DFT results

Compound & Symmetry & Case & measured & Functional & Remark & Atomic volume [Å³/atom] \\
\hline
hexagonal close-packed Ir & - & (0001) plane strained biaxially by +1% & unstrained Ir (Fm-3m): volume 14.15 Å³/atom (diffraction) & PET-MAD-S 1.6 (machine-learned potential) & - & 14.5 \\
orthorhombic AlGaAsSb & #25 & - & - & PBE+D3(BJ) & - & 25.9 \\
orthorhombic Al$_3$PAsSb & #44 & - & - & SevenNet-0 (machine-learned potential) & - & 24.3 \\
B2 AlIr & - & external pressure of 4 GPa & - & revTPSS & - & 13.2 \\
Ag4InBi & P-6m2 & at 8 GPa & - & PBE & - & 19.6 \\
tetragonal lutetium yttrium scandium oxide (LuYSc$_2$O$_6$) & #123 & - & - & MACE-MPA-0 (machine-learned potential) & - & 12.8 \\
monoclinic Co$_3$PtGeSi$_3$ & #6 & (001) plane strained biaxially by +2.4% & - & MACE-MPA-0 (machine-learned potential) & - & 13.3 \\
CsCl-type RuSc & - & (001) plane strained biaxially by +1.5% & unstrained RuSc (Pm-3m): volume 16.43 Å³/atom (diffraction) & CHGNet 0.3.0 (machine-learned potential) & - & 16.7 \\
orthorhombic BaCl$_2$ & - & - & volume 29.24 Å³/atom (diffraction) & AM05 & - & 29.3 \\
monoclinic hafnium zirconium titanium oxide (Hf$_2$ZrTiO$_8$) & #8 & - & - & PBEsol & - & 13.3 \\
trigonal yttrium aluminum indium nitride (YAl$_3$In$_2$N$_6$) & #156 & - & - & PET-MAD-S 1.6 (machine-learned potential) & - & 10.7 \\
cubic intermetallic Mo$_3$Pt & #221 & - & Mo3Pt (Pm-3n): volume 15.50 Å³/atom (diffraction) & PBEsol & - & 15.1 \\
orthorhombic gold tin antimonide (AuSn$_8$Sb) & #21 & (001) plane strained biaxially by -0.75% & - & PBEsol & - & 27.1 \\
BaSrFeBiO6 & F-43m & at 8 GPa & - & SevenNet-0 (machine-learned potential) & not the ground state & 13.5 \\
tetragonal ordered AlSb$_{0.5}$As$_{0.5}$ & #115 & ordered P$\bar{4}$m2 structure & - & PBEsol & - & 26.0 \\
rhombohedral indium gallium zinc oxide (InGaZnO$_4$) & #160 & -1.5% uniaxial deformation along [0001] & - & PET-OMAD-S (machine-learned potential) & - & 11.6 \\